DFT results

Within r2SCAN meta-GGA, C1 Hf3 Si1 (space group Cmcm) is found to have a ρ of 11.66 g/cm3, an E_hull (compound itself excluded from the hull) of 39 meV atom⁻¹, an atomization energy per atom of 7.19 eV atom⁻¹ and a N(EF) of 0.47 per eV per atom.
Within r2SCAN meta-GGA, Ge4 Pr1 Rh6 (space group P6̄m2) is found to have a ratio of the second-largest to the largest principal plasma energy of 0.81, a solar absorptance of a flat surface of 45 %, a T_vis (daylight, 10 nm thick film) of 22 %, a −ε1/ε2 at 633 nm of 0.00, a reflectivity R(λ = 633 nm) of 55 % and a difference in %R between polarizations (λ = 633 nm) of 1 points.
B6 Mn2 Y1 (space group Immm) was studied in r2SCAN meta-GGA, where its net spin moment equals 0.00 Bohr magnetons per atom.
Within HSE06 hybrid DFT, chalcopyrite ZnSnP₂ is found to have a phonon thermal conductivity along a at 300 K from the BTE with HSE06 force constants of 36.91 W m-1 K-1, a lattice thermal conductivity κb at 300 K from HSE06 BTE calculations of 36.91 W m-1 K-1, a component of the lattice thermal conductivity tensor along c at 300 K (DFT-HSE06, BTE) of 38.86 W m-1 K-1, a phonon mean-free-path at a normalised accumulated thermal conductivity of 0.5 at 300 K (Peierls–Boltzmann equation, HSE06) of 434.4 nm, an average isotopically pure lattice thermal conductivity at 300 K (BTE, HSE06) of 42.31 W m-1 K-1 and a HSE06-BTE ratio of four-phonon to total scattering for heat-conducting modes at T = 300 K of 13.2 %. In experiments on it, the thermal conductivity is 4.2 W/(m K) (polycrystal, 300 K, flash thermal diffusivity).
Within r2SCAN+rVV10, L10 PdPt is found to have a plasma energy along the a direction of 7.63 eV, a b-axis plasma energy ħω_p of 7.63 eV, a c-axis plasma frequency of 7.28 eV and a max. eigenvalue of the ωp tensor of 7.63 eV.
NaSr4B3N6 (space group Im-3m) was studied in r2SCAN meta-GGA, where its ρ equals 3.80 g/cm3, its E_hull (compound itself excluded from the hull) equals -60 meV atom⁻¹ and its atomization energy per atom equals 5.22 eV atom⁻¹. Measurements on it find a density of 3.754 g/cm³ (cubic, calculated from X-ray cell).
Within Meep, on r2SCAN+U with the gap of HSE06, Mn2 O4 Zn1 (space group I4₁/amd) is found to have a WGP ER (λ = 193 nm) of 34.4 dB and a wire-grid polarizer transmittance at 193 nm of 26 %.
Hg2 Mg1 Se4 Zn1 (space group I4̄) was studied in r2SCAN+rVV10, where its formation energy equals -0.67 eV atom⁻¹.